Calculations on Ga3AlP4 (Amm2) with GW (G0W0@PBEsol) yield a theoretical band gap of 2.10 eV.
With DFT (PBE), we obtain for LaCl3 (Fm-3m) a volume of 23.0 Å³ per atom.
Calculations on InGaZnO4 (indium gallium zinc oxide) (R3m, rhombohedral) (ε_biax = +2% in the (0001) plane) with HSEsol yield a theoretical band gap of 2.84 eV. When unstrained InGaZnO4 (phase not stated) is measured, the band gap is 3.4 eV.
Calculations on W4SSe6Te (Cm, monoclinic) (ε_biax = -0.75% in the (100) plane) with GFN1-xTB (tight binding) yield a hole mass (harmonic mean over directions) of 0.966 m_e, an energy relative to the unstrained cell of 1.284 meV/atom and a mean in-plane stress, positive in tension of -1.503 GPa.
Calculations on TaMo7N8 (tantalum molybdenum nitride) (P3m1, trigonal) with DFT (PBE) yield a volume of 10.2 Å³ per atom.
With DFT (PBEsol), we obtain for YBiV2O8 (yttrium bismuth vanadium oxide) (I-4m2, tetragonal) ((110) in-plane biaxial strain of +3%, no out-of-plane cell relaxation) a theoretical band gap of 2.81 eV. When unstrained Bi0.5Y0.5VO4 (alloy, I41/amd) is measured, the band gap is 2.7 eV (diffuse reflectance onset).
Calculations on an isolated sheet of HfTi2Se6 (hafnium titanium selenide) (uniaxial strain εyy = -1.2%, y in-plane and ⊥ shortest lattice vector) with DFT (PBE) yield an energy relative to the unstrained cell of 0.963 meV/atom and a uniaxial stress, positive in tension of -0.734 N/m.
Calculations on Li3WF6 (Fm-3m) with PET-MAD-S 1.6 (machine-learned potential) (remark: without LO-TO splitting) yield a highest zone-center phonon of 621 cm⁻¹.
With DFT (PBE), we obtain for TiWO5 (titanium tungsten oxide) (I4mm, tetragonal) (12 GPa) a theoretical band gap of 0.96 eV.
With r2SCAN meta-GGA, we obtain for LaCoO3 (lanthanum cobalt oxide) (Imma, orthorhombic) (ε_biax = -1.5% in the (010) plane) a magnetic moment of 0.30 μB per atom. Experiment gives LaCoO3 (phase not stated) a saturation moment per atom of 0.14 μB (epitaxial film under tensile strain).
Calculations on ordered SnS0.5Se1.5 (Pm, monoclinic) (+2.4% strain along [001], no Poisson relaxation) with HSE06 hybrid DFT (remark: doubtful: the k-points may have missed a band edge, or a crossing of bands) yield a theoretical smallest direct gap of 1.540 eV.
With MACE-MPA-0 (machine-learned potential), we obtain for the Hf-Ag compound Hf2Ag (I4/mmm, tetragonal) (3 GPa) a volume of 20.1 Å³ per atom.
Calculations on hcp Tc (P6_3/mmc, hexagonal) with DFT (PBEsol) yield a density of states within about 0.2 eV of the Fermi level of 1.021 states/eV per atom, a mean Fermi velocity of 5.323 10⁵ m/s, a Drude plasma energy (mean over directions) of 8.329 eV, a Drude plasma energy (in the basal plane) of 7.731 eV, a Drude plasma energy (along c) of 9.412 eV and a resistivity times mean free path, ρλ (mean over directions) of 4.785 10⁻¹⁶ Ω m².
Calculations on ordered AlTe0.5Se0.5 (R3m, rhombohedral) with r2SCAN+D3(BJ) yield a density of 3.864 g/cm³, a mean distance to the nearest neighbour of 2.546 Å, a lattice constant a of 3.914 Å, a lattice constant c of 25.31 Å and a mean distance from the Al site to its 4 nearest neighbours of 2.562 Å.
With r2SCAN meta-GGA, we obtain for the Mn-Pt-In compound MnPtIn (P6_3/mmc, hexagonal) a magnetic moment of 1.41 μB per atom.
With r2SCAN+D3(BJ)-ATM, we obtain for Ba3Sn2Te7 (barium tin telluride) (I4/mmm, tetragonal) a density of states within about 0.4 eV of the Fermi level of 0.299 states/eV per atom.